First-principles data

Task: estimate the DFT (PBEsol) result for MoPt$_2$Ag in P4/mmm (remark: without LO-TO splitting).
Answer: highest Γ-point phonon frequency 237 cm^-1

Q: What does r2SCAN meta-GGA give for TiNbMoCu in F-43m (-0.5% biaxial strain in the (001) plane) (remark: without LO-TO splitting)?
A: The highest Γ-point phonon frequency is 238 cm^-1.

Task: estimate the HSE06 hybrid DFT result for CaAlF$_6$ in Fm-3m (+0.75% uniaxial strain along [111]) (remark: without LO-TO splitting).
Answer: highest Γ-point phonon frequency 586 cm^-1

Task: estimate the DFT (PBEsol) result for CaAg$_2$Sn$_3$ in P6/mmm (remark: without LO-TO splitting).
Answer: highest Γ-point phonon frequency 175 cm^-1

Task: estimate the r2SCAN meta-GGA result for Fe$_3$GaAl$_2$ in P4/mmm (-3.6% biaxial strain in the (001) plane) (remark: without LO-TO splitting).
Answer: highest Γ-point phonon frequency 375 cm^-1

Q: What does bond-order (force field) give for wurtzite CdTe in P63mc (+4.5% shear strain between [11-20] and [1-100]) (remark: without LO-TO splitting)?
A: The highest Γ-point phonon frequency is 185 cm^-1.
As measured, unstrained CdTe (F-43m) has a highest zone-centre phonon of 141 cm⁻¹ (Raman scattering).

Task: estimate the r2SCAN meta-GGA result for NaLiIn2Se4 in I-4 (remark: without LO-TO splitting).
Answer: highest Γ-point phonon frequency 284 cm^-1

Q: What does MACE-MPA-0 (machine-learned potential) give for Hf$_5$S in C2/m (remark: without LO-TO splitting)?
A: The highest Γ-point phonon frequency is 303 cm^-1.

Task: estimate the MACE-MPA-0+D3(BJ) (machine-learned potential) result for CaVZnF$_6$ in P312 (remark: without LO-TO splitting).
Answer: highest Γ-point phonon frequency 432 cm^-1

Task: estimate the MACE-MPA-0 (machine-learned potential) result for CuAl5 in Pmmm (remark: without LO-TO splitting).
Answer: highest Γ-point phonon frequency 286 cm^-1

Task: estimate the HSE06 hybrid DFT result for TiRhCu in C2/c (+3% biaxial strain in the (010) plane) (remark: without LO-TO splitting).
Answer: highest Γ-point phonon frequency 265 cm^-1

Q: What does PET-OMat-S (machine-learned potential) give for BaSrZnGe in Amm2 (remark: without LO-TO splitting)?
A: The highest Γ-point phonon frequency is 154 cm^-1.

Q: What does HSEsol give for CdAlSiN3 in P21 (+1.5% biaxial strain in the (100) plane) (remark: without LO-TO splitting)?
A: The highest Γ-point phonon frequency is 909 cm^-1.

Q: What does rVV10 give for Nb$_3$Sn$_2$S$_5$Se$_5$ in P3m1 (remark: without LO-TO splitting)?
A: The highest Γ-point phonon frequency is 340 cm^-1.

Q: What does PET-MAD-S 1.6 (machine-learned potential) give for Cu2SnSSe2 in Cmc21 (remark: without LO-TO splitting)?
A: The highest Γ-point phonon frequency is 278 cm^-1.

Task: estimate the r2SCAN meta-GGA result for MgSnP$_2$O$_8$ in C2/m (-1% biaxial strain in the (100) plane) (remark: without LO-TO splitting).
Answer: highest Γ-point phonon frequency 1252 cm^-1

Q: What does DFT (PBEsol) give for L21 TaNi$_2$Al (+0.5% biaxial strain in the (001) plane) (remark: without LO-TO splitting)?
A: The highest Γ-point phonon frequency is 307 cm^-1.

Task: estimate the DFT (PBEsol) result for La$_2$Sc$_2$AlN$_5$ in R3m (remark: without LO-TO splitting).
Answer: highest Γ-point phonon frequency 586 cm^-1

Q: What does r2SCAN meta-GGA give for TiRu4Al3 in I4/mmm (remark: without LO-TO splitting)?
A: The highest Γ-point phonon frequency is 353 cm^-1.

Q: What does r2SCAN meta-GGA give for RbAgSnCl$_6$ in P312 (on the lattice of CsAgSnCl6) (remark: without LO-TO splitting)?
A: The highest Γ-point phonon frequency is 290 cm^-1.

Q: What does DFT (PBEsol) give for W3TaSi8 in P4/mmm (remark: without LO-TO splitting)?
A: The highest Γ-point phonon frequency is 443 cm^-1.

Task: estimate the SG4 result for PtZnIn in F-43m (remark: without LO-TO splitting).
Answer: highest Γ-point phonon frequency 164 cm^-1

Q: What does HISS give for OsGa in Pm-3m (remark: without LO-TO splitting)?
A: The highest Γ-point phonon frequency is 215 cm^-1.

Task: estimate the r2SCAN meta-GGA result for cesium dititanate in C2/m (remark: without LO-TO splitting).
Answer: highest Γ-point phonon frequency 885 cm^-1

Task: estimate the vdW-DF-C09 result for tetragonal CHN in I4mm (remark: without LO-TO splitting).
Answer: highest Γ-point phonon frequency 2839 cm^-1

Task: estimate the HISS result for Mg$_2$AgGaTe$_4$ in I-42m (remark: without LO-TO splitting).
Answer: highest Γ-point phonon frequency 263 cm^-1

Q: What does DFT (PBEsol) give for BaCaGeBi in Pmmm (on the lattice of BaCaSnBi) (remark: without LO-TO splitting)?
A: The highest Γ-point phonon frequency is 142 cm^-1.

Q: What does HSE06 hybrid DFT give for HfTaNb$_2$Ge$_2$ in I4mm (remark: without LO-TO splitting)?
A: The highest Γ-point phonon frequency is 320 cm^-1.

Q: What does DFT (PBEsol) give for tetragonal BaO2 in I4/mmm (-0.75% uniaxial strain along [001]) (remark: without LO-TO splitting)?
A: The highest Γ-point phonon frequency is 923 cm^-1.
In the lab, unstrained BaO2 (I4/mmm) shows a highest zone-centre phonon of 843 cm⁻¹ (powder, Raman).

Task: estimate the DFT (PBEsol) result for C11b Cr$_2$Al (-1% uniaxial strain along [100]) (remark: without LO-TO splitting).
Answer: highest Γ-point phonon frequency 399 cm^-1

Task: estimate the DFT (PBEsol) result for Mg2LuAg in F-43m (remark: without LO-TO splitting).
Answer: highest Γ-point phonon frequency 255 cm^-1

Task: estimate the DFT (PBEsol) result for MnCdSe$_2$ in R-3m (remark: without LO-TO splitting).
Answer: highest Γ-point phonon frequency 297 cm^-1